Computed values

We ran r²SCAN on CsC$_{10}$ (#204) and found that its average volume per atom is 12.6 A^3/atom. When CsC10 (Im-3) is measured, the volume is 12.42 Å³/atom (diffraction). We ran r²SCAN on Nd3RuO7 (Amm2) and found that its average volume per atom is 14.0 A^3/atom. We ran r²SCAN on Zr$_{5}$Fe$_{2}$Au (#140) and found that its average volume per atom is 19.3 A^3/atom. When La$_{2}$AcSb$_{3}$ (#71) is calculated with r2SCAN+rVV10, the average volume per atom is 36.2 A^3/atom. We ran r²SCAN on ThCu$_{2}$In (#194) and found that its average volume per atom is 19.9 A^3/atom. When Mn$_{4}$GaAlC$_{2}$ (#187) is calculated with r²SCAN, the average volume per atom is 11.3 A^3/atom. We ran r2SCAN+rVV10 on C$_{6}$H$_{12}$MgO$_{14}$P$_{2}$ (#2) and found that its average volume per atom is 9.0 A^3/atom. Experimentally, it has a volume of 9.54 Å³/atom (diffraction). We ran r²SCAN on K3MnCr2Se6 (C2/m) and found that its average volume per atom is 23.9 A^3/atom.